{"formula": "HfMoN2 (hafnium molybdenum nitride)", "sg": "P-6m2", "xc": "SevenNet-l3i5 (machine-learned potential)", "volume [Å³ per atom]": 11}
{"formula": "WAlN2 (tungsten aluminum nitride)", "sg": "P3m1", "xc": "PBEsol", "volume [Å³ per atom]": 11}
{"formula": "Y3ScIn4O12 (yttrium scandium indium oxide)", "sg": "R3", "xc": "SevenNet-0 (machine-learned potential)", "volume [Å³ per atom]": 14}
{"formula": "InGaO3 (indium gallium oxide)", "sg": "R-3", "xc": "LDA", "volume [Å³ per atom]": 11, "experiment": "InGaO3 (P63/mmc): volume = 11.42 Å³/atom (diffraction)"}
{"formula": "chalcopyrite MgSnP2", "xc": "PBE", "volume [Å³ per atom]": 26}
{"formula": "WMoS4 (tungsten molybdenum sulfide)", "sg": "Pmma", "xc": "rev-vdW-DF2", "volume [Å³ per atom]": 18}
{"formula": "CsCl-type rubidium bromide", "xc": "PBEsol", "volume [Å³ per atom]": 34, "experiment": "RbBr (Fm-3m): volume = 40.65 Å³/atom (diffraction)"}
{"formula": "alpha-cesium chloride", "sg": "Pm-3m", "xc": "PET-OMAD-S (machine-learned potential)", "volume [Å³ per atom]": 34, "experiment": "volume = 34.84 Å³/atom (diffraction)"}
{"formula": "LiZn5 intermetallic", "sg": "P-62m", "xc": "PBE", "volume [Å³ per atom]": 15}
{"formula": "SnSi2Ge", "sg": "P3m1", "xc": "PBE", "volume [Å³ per atom]": 25}
{"formula": "AuPdZn2 intermetallic", "sg": "Fm-3m", "xc": "r²SCAN", "volume [Å³ per atom]": 15}
{"formula": "In3PAsSb", "sg": "Cm", "xc": "PET-OMAD-S (machine-learned potential)", "volume [Å³ per atom]": 29}
{"formula": "rock-salt lithium chloride", "xc": "revPBE+D3(BJ)", "volume [Å³ per atom]": 16, "experiment": "volume = 17.00 Å³/atom (diffraction)"}
{"formula": "Pt6NiIrSi8 (platinum nickel iridium silicide)", "sg": "Cm", "xc": "PBEsol", "volume [Å³ per atom]": 14}
{"formula": "PdS (palladium sulfide)", "sg": "P4_2/mmc", "xc": "PBEsol", "volume [Å³ per atom]": 18, "experiment": "PdS (P42/m): volume = 17.08 Å³/atom (diffraction)"}
{"formula": "SnF2 (stannous fluoride)", "sg": "P4_12_12", "xc": "SevenNet-0 (machine-learned potential)", "volume [Å³ per atom]": 19, "experiment": "SnF2 (P212121): volume = 18.11 Å³/atom (diffraction)"}
{"formula": "wurtzite magnesium telluride", "xc": "PBEsol", "volume [Å³ per atom]": 33, "experiment": "volume = 33.00 Å³/atom (diffraction)"}
{"formula": "SnGe2Si5", "sg": "Cm", "xc": "GFN1-xTB (tight binding)", "volume [Å³ per atom]": 24}
{"formula": "Mn2CoNi intermetallic", "sg": "P4/mmm", "xc": "MACE-MPA-0 (machine-learned potential)", "volume [Å³ per atom]": 12}
{"formula": "Sc4Zr2TiO12", "sg": "R-3", "xc": "SevenNet-0+D3(BJ) (machine-learned potential)", "volume [Å³ per atom]": 12}
{"formula": "SnGeO4", "sg": "Cmmm", "xc": "LDA", "volume [Å³ per atom]": 10}
{"formula": "Cs2CuNbSe4", "sg": "Fddd", "xc": "PBEsol", "volume [Å³ per atom]": 33, "experiment": "volume = 33.39 Å³/atom (293 K, diffraction)"}
{"formula": "CdTe (cadmium telluride)", "xc": "Stillinger-Weber (force field)", "volume [Å³ per atom]": 34, "experiment": "volume = 34.01 Å³/atom (diffraction)"}
{"formula": "M-yttrium niobate", "xc": "r²SCAN", "volume [Å³ per atom]": 12, "experiment": "volume = 12.22 Å³/atom (diffraction)"}